How well do first-principles methods describe DyCuSi (P63/mmc)?

Lattice constant a. Measurements give 4.146 Å (diffraction). Calculations give 4.085 Å with PBEsol.

Volume. Measurements give 18.40 Å³/atom (diffraction). Calculations give 18.4 Å³/atom with r2SCAN, 18.11 Å³/atom with PBEsol and 18.6 Å³/atom with MACE-MPA-0 (machine-learned potential).

Lattice constant c. Measurements give 7.416 Å (diffraction). Calculations give 7.52 Å with PBEsol.